Sc$_8$N$_5$ (R$\bar{3}$m), v$_\text{Sc}^{0}$ (site 1 of 4), supercell of 52 atoms, under scandium-rich conditions / r2SCAN+rVV10 / energy of formation 3.74 eV
VCo$_5$ (010) (Cmmm), 10.5 Å thick / PBEsol (remark: doubtful) / electronic density of states near the Fermi level (within about 0.2 eV) 1.191 states/eV per atom / electron spin polarization in an energy window around E$_F$ -57.38 % / maximum local spin moment 1.342 μ_B
YPdGe$_2$ (001) (Cmcm), 6.4 Å thick / r2SCAN / work function Φ 4.06 eV
TaRuNiPt (Pmmm) / r2SCAN / a-axis length 3.721 Å / cell length b 3.791 Å / cell parameter along the c axis 3.997 Å / density 15.78 g/cm³ / mean nearest-neighbour distance 2.656 Å / Ta–neighbour distance averaged over the 12 closest atoms 2.714 Å
Ca$_2$Pd$_6$Sb (100) (C2/m), 9.5 Å thick / r2SCAN / surface energy 1.17 J m-2
CaYAuGe (F$\bar{4}$3m), Ga$_\text{Ge}$, substituted fraction x = 1/8 / HSE06 / energy of substitution 0.14 eV
Ta$_2$NbWS$_8$ (Pmm2), W$_\text{Ta}^{0}$ (site 1 of 2), supercell of 24 atoms / rVV10 / electronic density of states near the Fermi level (within about 0.4 eV) 0.543 states/eV per atom
Zr$_2$CoNi (100) (P2$_1$/m), 9.8 Å thick / HSE06 / calculated VBM–CBM gap 0.00 eV
MnGa$_2$Se$_4$ (I$\bar{4}$), Cr$_\text{Mn}$, substituted fraction x = 1/5 / r2SCAN / total spin magnetic moment of the cell 24 μ_B / maximum local spin moment 4.443 μ_B
CoPd$_3$Ni$_3$ (Imm2) / PBEsol / longitudinal sound velocity v$_l$ (polycrystalline) 5.530 km s⁻¹ / polycrystalline transverse sound velocity 2.813 km s⁻¹ / elastic Debye temperature θ$_D$ 406.1 K
Ruddlesden-Popper Rb$_3$Cd$_2$Cl$_7$ (100), 7.8 Å thick / HSE06 / ionization energy 6.85 eV
CaY$_2$ZrO$_6$ (R3), Ti$_\text{Y}$ (site 2 of 2), substituted fraction x = 1/8 / HSE12s (remark: doubtful) / calculated width of the largest electronic gap close to E$_F$ 3.588 eV
K2TeS3 (P21/c) / GAM / E$_f$ -0.73 eV/atom
Y$_3$Te$_2$Se (001) (I4/mmm), 9.1 Å thick / r2SCAN / mean nearest-neighbour distance 2.859 Å / height difference between the highest and lowest nuclei in the film 6.603 Å / separation of the closest pair of atoms 2.672 Å
Pt$_3$PdNi$_4$ (110) (P4mm), 5.7 Å thick / PBEsol / mean nearest-neighbour distance 2.499 Å / height difference between the highest and lowest nuclei in the film 3.904 Å / separation of the closest pair of atoms 2.326 Å
YInGaN$_3$ (001) (P2$_1$), 10.6 Å thick / HSE06 / mean nearest-neighbour distance 2.029 Å / height difference between the highest and lowest nuclei in the film 8.895 Å / separation of the closest pair of atoms 1.936 Å
ZnInGa (P4/nmm) / r2SCAN / a-axis length 4.097 Å / cell parameter along the c axis 7.023 Å / density 7.040 g/cm³ / mean nearest-neighbour distance 2.695 Å / In–neighbour distance averaged over the 5 closest atoms 2.969 Å
ZrCoZn (10$\bar{1}$0) (P$\bar{6}$2m), 11.7 Å thick / HSE06 / calculated VBM–CBM gap 0.00 eV
HgAsP (P3m1), Sb$_\text{P}$, substituted fraction x = 1/9 / HSE06+D3(BJ) / calculated width of the largest electronic gap close to E$_F$ 0.324 eV / calculated gap between the highest occupied and lowest unoccupied levels 0.324 eV
cubic spinel CdIn$_2$O$_4$, Co$_\text{In}$, substituted fraction x = 1/8 / PBEsol (remark: doubtful) / calculated width of the largest electronic gap close to E$_F$ 1.091 eV
SnB2O3F2 (P31m) / HISS / calculated width of the largest electronic gap close to E$_F$ 6.315 eV / calculated gap between the highest occupied and lowest unoccupied levels 6.315 eV; vs experiment: band gap = 5.1 eV (powder, UV-vis reflectance)
Ni$_3$Sn$_2$Sb (100) (Cmcm), 11.8 Å thick / EV93 / work function Φ 3.97 eV
Sc2GeBr2 (C2/m) / rev-vdW-DF2 / calculated VBM–CBM gap 0.00 eV
Ta2Mo2C3 (C2/m), (001) surface, 10.4 Å film / r2SCAN+SOC / surface energy 2.32 J m-2
WMoS$_2$Te$_2$ (R3m), Bi$_\text{Mo}$, substituted fraction x = 1/4 / r2SCAN (remark: doubtful: the moment doesn't fit the electron count, so bands are partly filled on this k-mesh) / total spin magnetic moment of the cell 0.557 μ_B / maximum local spin moment 0.085 μ_B
Sn4Ge3 (P1), neutral Ge vacancy (site 1 of 6), 28-atom cell, Sn-rich / SCAN (remark: doubtful: it includes the strain energy of another functional's geometry) / energy of formation 1.38 eV
MgInAlO$_4$ (Cm), Si$_\text{Al}$ (4-fold site), substituted fraction x = 1/4 / r2SCAN / a-axis length 10.38 Å / cell length b 6.118 Å / cell parameter along the c axis 6.244 Å / average distance from the dopant site to its 4 nearest neighbors 1.667 Å / per-atom volume change ΔV/V$_0$ 2.688 %
Sr2IrGa2 (C2/m) / LDA (remark: doubtful: it includes the strain energy of another functional's geometry) / E$_f$ -0.52 eV/atom
Hg2PCl2 (C2/m), Pb substituting for P, 1 in 6 / r2SCAN+rVV10 / calculated width of the largest electronic gap close to E$_F$ 1.232 eV / calculated gap between the highest occupied and lowest unoccupied levels 0.000 eV
Sr$_2$CaAu (Pnma) / MS-PBEl (remark: doubtful: it includes the strain energy of another functional's geometry) / E$_f$ -0.43 eV/atom
cubic La$_2$O$_3$ (Ia$\bar{3}$) / PBEsol / a-axis length 11.28 Å; vs experiment: a = 11.38 Å (bixbyite type)
K$_4$Li$_3$AgSe$_4$ (I$\bar{4}$2m) / vdW-DF / E$_{mix}$ (ref. KAgSe and KLiSe, both P4/nmm) 1.230 meV per atom